[r²SCAN] spinel CdRh₂O₄: average volume per atom = 12.2 Å³ per atom
[r²SCAN] LiUN₂ in I4₁/amd, #141: average volume per atom = 13.3 Å³ per atom; vs experimental value: volume 13.31 Å³/atom (diffraction)
[r²SCAN] SiO₂ in I-42d, #122: average volume per atom = 14.9 Å³ per atom; vs experimental value: SiO2 (P3221): volume 12.56 Å³/atom (diffraction)
[r²SCAN] MgPtF6 in R-3: average volume per atom = 12.2 Å³ per atom
[r2SCAN+U] RbAg2FeV2O8 in P-3: average volume per atom = 13.7 Å³ per atom
[r2SCAN+rVV10] Sr₃As₂ in Pnma, #62: average volume per atom = 31.7 Å³ per atom
[r2SCAN+rVV10] ordered Mg₀.₅Hg₀.₅Te in P-4m2, #115: average volume per atom = 34.0 Å³ per atom
[r²SCAN] rhombohedral CsPbF₃: average volume per atom = 22.1 Å³ per atom; vs experimental value: volume 21.84 Å³/atom (diffraction)
[r2SCAN+U] O3-NaCrO₂ in R-3m, #166: average volume per atom = 10.2 Å³ per atom
[r²SCAN] BaBiO2Cl in Cmcm: average volume per atom = 22.1 Å³ per atom
[r²SCAN] Mn in Im-3m, #229: average volume per atom = 14.9 Å³ per atom; vs experimental value: Mn (I-43m): volume 12.20 Å³/atom (diffraction)
[r2SCAN+rVV10] InOBr in Pmmn, #59: average volume per atom = 21.2 Å³ per atom
[r2SCAN+rVV10] KGdTe₂ in R-3m, #166: average volume per atom = 35.5 Å³ per atom; vs experimental value: volume 35.66 Å³/atom (diffraction)
[r²SCAN] LaMgB₃O₇ in Cmme, #67: average volume per atom = 9.1 Å³ per atom
[r²SCAN] ZrTi₂O₆ in Cm, #8: average volume per atom = 11.6 Å³ per atom
[r2SCAN+rVV10] elpasolite Cs₂NaBiCl₆: average volume per atom = 31.2 Å³ per atom; vs experimental value: volume 31.87 Å³/atom (298 K, diffraction)
[r2SCAN+rVV10] MgCd₂Te₃ in Cc, #9: average volume per atom = 34.2 Å³ per atom
[r²SCAN] LiBiF6 in R-3: average volume per atom = 13.2 Å³ per atom; vs experimental value: volume 13.55 Å³/atom (diffraction)
[r2SCAN+U+rVV10] FeMoO₄Cl in P4/nmm, #129: average volume per atom = 16.1 Å³ per atom; vs experimental value: volume 16.24 Å³/atom (diffraction)
[r²SCAN] ordered Mg₀.₅Zn₀.₅S in Pmc2₁, #26: average volume per atom = 21.1 Å³ per atom
[r²SCAN] PrP5 in P21/m: average volume per atom = 21.9 Å³ per atom
[r2SCAN+rVV10] orthorhombic SiP in Cmc21: average volume per atom = 20.8 Å³ per atom; vs experimental value: volume 20.64 Å³/atom (293 K, diffraction)
[r²SCAN] wurtzite BeTe: average volume per atom = 22.6 Å³ per atom
[r²SCAN] CuGe2P3 in Cc: average volume per atom = 19.1 Å³ per atom
[r²SCAN] La₄O₄Se₂S in Amm2, #38: average volume per atom = 20.7 Å³ per atom
[r²SCAN] CaZn₃O₄ in Cm, #8: average volume per atom = 13.1 Å³ per atom
[r²SCAN] Ca₂Nb₂O₇ in C2/m, #12: average volume per atom = 16.0 Å³ per atom; vs experimental value: Ca2Nb2O7 (Pna21): volume 12.73 Å³/atom (293 K, diffraction)
[r²SCAN] Na₅Y₄Si₄O₁₆F in I-4, #82: average volume per atom = 12.0 Å³ per atom
[r²SCAN] Pr₂Ru₃Ge₅ in P4/mnc, #128: average volume per atom = 18.2 Å³ per atom; vs experimental value: volume 17.77 Å³/atom (298 K, diffraction)
[r²SCAN] SrVO₂(PO₄) in P2₁/c, #14: average volume per atom = 12.7 Å³ per atom; vs experimental value: volume 12.65 Å³/atom (diffraction)
[r2SCAN+rVV10] ZrP2S7 in Fddd: average volume per atom = 23.9 Å³ per atom
[r2SCAN+rVV10] Sr₂MgSbAs in Cmc2₁, #36: average volume per atom = 31.2 Å³ per atom